Simulation summary

| Crystal | Symmetry | Theory | Remark | Result | observed |
|---|---|---|---|---|---|
| Mn₅Au₃Ga | Amm2 | r2SCAN meta-GGA | - | largest site-resolved magnetic moment 4.01 μ_B; magnetization 0.00 T; abs(P(EF)) 0.0 %; magnetic energy difference ΔE = E_other − EFM (lowest-energy other order) -317 meV per magnetic atom | - |
| BaCo₃V₂O₈(OH)₂ | R-3m | r²SCAN+U | - | largest site-resolved magnetic moment 2.55 μ_B | - |
| Eu4N2HCl | R-3m | r2SCAN meta-GGA | the magnetic order is undecided | largest site-resolved magnetic moment 6.65 μ_B; magnetization 2.14 T; abs(P(EF)) 100 %; magnetic energy difference ΔE = E_other − EFM (lowest-energy other order) 0.0 meV per magnetic atom | - |
| CaMoF₆ | P2₁/c | r²SCAN+U | the magnetic order is undecided | largest site-resolved magnetic moment 1.10 μ_B; magnetization 0.17 T; magnetic energy difference ΔE = E_other − EFM (lowest-energy other order) 0.0 meV per magnetic atom | - |
| Rb3Ni3PtO8 | R-3c | r²SCAN+U | the magnetic order is undecided | largest site-resolved magnetic moment 1.06 μ_B; magnetization 0.17 T; magnetic energy difference ΔE = E_other − EFM (lowest-energy other order) 0.2 meV per magnetic atom | - |
| CaMnGe | P4/nmm | r2SCAN meta-GGA | - | largest site-resolved magnetic moment 3.91 μ_B; magnetization 0.00 T; magnetic energy difference ΔE = E_other − EFM (lowest-energy other order) -321.7 meV per magnetic atom | ordered moment = 3.34 μB (powder, for Mn, neutron diffraction) |
| CeYCo₆B₄ | P6/mmm | r2SCAN meta-GGA | - | largest site-resolved magnetic moment 0.68 μ_B; magnetization 0.06 T; abs(P(EF)) 11 %; magnetic energy difference ΔE = E_other − EFM (lowest-energy other order) -18 meV per magnetic atom | - |
| LiRuF6 | P-31c | r2SCAN meta-GGA | - | largest site-resolved magnetic moment 1.62 μ_B; magnetization 0.00 T; magnetic energy difference ΔE = E_other − EFM (lowest-energy other order) -5 meV per magnetic atom | - |